Simulation summary

Q: What does AM05 give for HgIn2Te4 (I-42m)?
A: The V/N is 35.2 Å³ per atom.
In experiments on HgIn2Te4 (I-4), the volume is 33.81 Å³/atom (diffraction).

Task: estimate the PET-OMATPES (a learned potential that was trained on r2SCAN), at its own relaxed structure and not DFT's result for beta-PbO2 (P42/mnm).
Answer: ΔE_f -0.94 eV atom⁻¹
Experimentally, it has a formation enthalpy of -277 kJ/mol, or -0.957 eV/atom (tetragonal).

Q: What does r2SCAN+D4 give for FeCr2O4 (Fd-3m)?
A: The ΔE_f is -2.21 eV atom⁻¹.
In the lab, it shows a formation enthalpy of -1444.7 kJ/mol (chromite, 298 K).

Q: What does rev-vdW-DF2 give for B2 caesium chloride?
A: The ΔE_f is -2.15 eV atom⁻¹.
Experimentally, it has a formation enthalpy of -442.8 kJ/mol, or -2.295 eV/atom (298 K).

Q: What does B3LYP give for Eu2W3O12 (europium(III) tungstate) (C2/c)?
A: The spin moment per Eu atom is 5.90 Bohr magnetons.

Task: estimate the B3LYP result for Cr7C3 (Pnma).
Answer: ΔE_f 0.28 eV atom⁻¹
In experiments on Cr7C3 (Pnma), the formation enthalpy is -149.2 kJ/mol (298 K, adiabatic oxygen combustion calorimetry).

Q: What does SCAN give for CsBi3Se5 (Pnma)?
A: The ΔE_f is -0.56 eV atom⁻¹.

Q: What does vdW-DF2 give for Cu2 O2 Sr1 (I41/amd)?
A: The V/N is 16.2 Å³ per atom.

Q: What does BLYP give for La2Ti2O7 (lanthanum dititanate) (P21)?
A: The unit-cell edge length a is 7.809 Å, the unit-cell edge length b is 5.749 Å, the lattice parameter c is 13.500 Å and the unit cell parameter beta is 98.30 degrees.
Experiment gives La2Ti2O7 (P21) a = 7.809, b = 5.546, c = 13.014 Å (powder diffraction, on the paper's own axes).

Task: estimate the r²SCAN result for Ca2N (calcium subnitride) (R-3m).
Answer: ΔE_f -0.90 eV atom⁻¹

Q: What does r2SCAN+rVV10, Reuss's bound, as under hydrostatic pressure give for Li2B4O7 (dilithium tetraborate) (I41cd)?
A: The bulk modulus is 42 GPa.

Task: estimate the G0W0@HSE06 result for c-Zr3N4 (I-43d) (on the r2SCAN structure).
Answer: calculated electronic band gap 1.69 eV
Experimentally, it has a band gap of 1.6 eV (cubic (c-Zr3N4)).

Q: What does LAK give for HgCr2S4 (mercury thiochromite) (Fd-3m) (remark: without LO-TO splitting)?
A: The highest-frequency Γ mode without LO–TO splitting is 373 cm-1.

Task: estimate the GGA-PBE result for Tl3AsSe3 (thallium arsenic selenide) (R3m).
Answer: shear modulus of a randomly oriented polycrystal 2.68 GPa, Young's modulus (isotropic average) 7.50 GPa, polycrystalline Poisson's ratio ν 0.399, C11 16.3 GPa, C12 10.5 GPa and C13 10.5 GPa
When it is measured, the C11 is 33.9 GPa (acoustic velocity).

Q: What does HSE give for hetaerolite (zinc manganese oxide) (remark: the highest polar mode's)?
A: The transverse optical phonon frequency at the Γ point is 624 cm-1.

Q: What does PBE0 give for Na1 Sb1 (P21/c)?
A: The calculated direct band gap is 1.70 eV.
As measured, it has a band gap of 0.82 eV.

Q: What does BLYP give for half-Heusler titanium nickel stannide?
A: The calculated direct band gap is 1.12 eV.

Task: estimate the PBE0 result for α-strontium metasilicate (C2/c).
Answer: V/N 14.9 Å³ per atom
When SrSiO3 (C2/c) is measured, the volume is 14.92 Å³/atom (293 K, diffraction).

Task: estimate the revPBE result for C15 CaAl2 (Fd-3m).
Answer: V/N 21.9 Å³ per atom
When it is measured, the volume is 21.49 Å³/atom (diffraction).

Q: What does revPBE+D3 give for CuSO4·5H2O (P-1)?
A: The spin moment per Cu atom is 0.70 Bohr magnetons.

Q: What does HSEsol, Reuss's bound, as under hydrostatic pressure give for orthorhombic potassium cyanide (Pmmn)?
A: The bulk modulus is 17 GPa.
When KCN (cubic, Fm-3m) is measured, the bulk modulus is 14.3 GPa (single crystal, 298 K, derived from single-crystal elastic constants).

Q: What does r2SCAN0 give for LuN (Fm-3m)?
A: The calculated electronic band gap is 1.80 eV.
As measured, it has a band gap of 1.55 eV (rock-salt).

Task: estimate the AM05 result for cubic zinc(II) sulfide.
Answer: longitudinal velocity of sound 5.42 km s⁻¹, shear wave velocity 2.92 km s⁻¹ and Debye temperature 357 K
Measurements on ZnS (F-43m) find a longitudinal speed of sound of 5.38 km/s (sphalerite, isotropic polycrystal average), a transverse speed of sound of 2.56 km/s (sphalerite) and a Debye temperature of 315 K (cubic, 300 K).

Q: What does OFR2 give for rock-salt strontium sulphide (Fm-3m)?
A: The V/N is 26.8 Å³ per atom.
When it is measured, the volume is 27.26 Å³/atom (diffraction).